DFT results

* Ba2NbSnO6 [P4/mmm]: MACE-MPA-0 (machine-learned potential) (remark: without LO-TO splitting) highest phonon wavenumber at q = 0 (without LO–TO splitting) 497 1/cm
* InB4N5 [R3m]: r2SCAN meta-GGA N(E) within ~0.2 eV of EF 0.160 states/eV per atom
* NiCoSi4 [P4/mmm]: DFT (PBEsol) atomic volume 12.6 Å³/atom
* NiBr2 [P-3m1]: LDA (VWN) largest local spin magnetic moment μ_spin 1.331 μB; vs experimental value: NiBr2 (CdCl2 type, R-3m): ordered moment 2 μB (for Ni)
* CdZn2O3 [Cm]: PBE+D3 atomic volume 13.6 Å³/atom
* wurtzite-derived ZnSiN2, uniaxially strained by +1.5% along [100]: r2SCAN+rVV10 average electron effective mass 0.34 m0
* LiAlS2 [P3m1], (0001) in-plane biaxial strain of -1.5%: r2SCAN meta-GGA calculated bandgap energy 2.26 eV
* Sb4SeTe5 [R-3m], (001) in-plane biaxial strain of -0.75%: PBE+D3(BJ) atomic volume 30.3 Å³/atom
* CrWN2 [P-62m]: DFT (PBEsol) heat of formation -0.57 eV per atom
* InSb: revTPSS atomic volume 35.1 Å³/atom; vs experimental value: volume 34.12 Å³/atom (diffraction)
* LaAg [Pm-3m]: DFT-LDA N(E) within ~0.2 eV of EF 1.040 states/eV per atom, average vF 4.871 10⁵ m/s
* AlBN2 [P-4m2], (100) in-plane biaxial strain of -1%: DFT (PBE) (remark: without LO-TO splitting) highest phonon wavenumber at q = 0 (without LO–TO splitting) 940 1/cm
* rutile MgF2 [P42/mnm]: GW (G₀W₀@PBE) calculated bandgap energy 11.40 eV; vs experimental value: band gap 12.4 eV (reflectance)
* HfWO5 [I4mm]: SevenNet-l3i5 (machine-learned potential) atomic volume 19.8 Å³/atom
* Sr2SbVO6 [P4/mmm]: SCAN (remark: doubtful: it includes the strain energy of another functional's geometry) heat of formation -2.66 eV per atom
* Zr3Ag [Pm-3m], -0.5% biaxial strain in the (001) plane: MACE-MPA-0 (machine-learned potential) (remark: without LO-TO splitting) highest phonon wavenumber at q = 0 (without LO–TO splitting) 178 1/cm
* HgZnS2 [P63mc]: PBE+D3(BJ) (remark: without LO-TO splitting) highest phonon wavenumber at q = 0 (without LO–TO splitting) 333 1/cm
* Hf2Mo2CN [Cmmm]: DFT (PBEsol) lattice parameter a 6.973 Å, b lattice parameter 7.599 Å, c-axis lattice parameter 3.111 Å, D_calc 11.58 g/cc, mean distance to the closest neighbouring atom 2.126 Å, shortest bond length from Mo to its first coordination sphere 2.084 Å
* Bi2SbAsSe3Te3, isolated sheet: r2SCAN+SOC (remark: doubtful) E_vac − E_VBM 5.52 eV
* CdGeSe2 [P4mm]: rVV10 atomic volume 25.6 Å³/atom
* MgZnO2 [R-3m]: DFT-LDA bulk modulus B0 187 GPa
* Hf2WTiO8 [Pm], -1.6% biaxial strain in the (001) plane: PET-OMat-S (machine-learned potential) elastic strain energy 5.714 meV/atom, ⟨σ∥⟩ (tension positive) -4.686 GPa
* PbS [P63/mmc], optimized from the NiAs prototype: DFT-LDA θD^el 211.2 K; vs experimental value: PbS (Fm-3m): Debye temperature 228 K
* Pb3O2S [P-3m1]: MACE-MPA-0 (machine-learned potential) (remark: without LO-TO splitting) highest phonon wavenumber at q = 0 (without LO–TO splitting) 318 1/cm
* Mn6PtNiN2 [P4/mmm], (001) in-plane biaxial strain of +1.2%: r2SCAN+rVV10 N(E) within ~0.2 eV of EF 1.209 states/eV per atom, elastic strain energy 6.112 meV/atom, ⟨σ∥⟩ (tension positive) 8.036 GPa
* MnFe2Pt4Ni5 [Pmmm], -2% uniaxial strain along [100]: DFT (PBEsol) atomic volume 12.4 Å³/atom
* Pt, (001) in-plane biaxial strain of -1%: MEAM (force field) atomic volume 14.9 Å³/atom; vs experimental value: unstrained Pt (Fm-3m): volume 15.09 Å³/atom (diffraction)
* Ga7N2P5 [R3m], +0.5% biaxial strain in the (0001) plane: PET-OMat-S (machine-learned potential) elastic strain energy 0.507 meV/atom, ⟨σ∥⟩ (tension positive) 0.905 GPa
* KCrF3 [C2/m], -2.4% biaxial strain in the (001) plane: DFT (PBE) atomic volume 14.9 Å³/atom; vs experimental value: unstrained KCrF3 (C2/m): volume 14.55 Å³/atom (diffraction)
* WAs2 [I4/mmm]: MACE-MPA-0 (machine-learned potential) frequency of the lowest Γ-point optical mode (negative values denote imaginary frequencies) 112.0 1/cm
* LiMn2PbF9 [C2/c]: r2SCAN meta-GGA largest local spin magnetic moment μ_spin 3.800 μB
* MnCo3 [Pm-3m], in the unit cell of MnZn3: BLYP net magnetization 2.18 Bohr magnetons per atom; vs experimental value: unstrained Co0.75Mn0.25 (alloy, Fm-3m): saturation moment per atom 0.5 μB (magnetisation)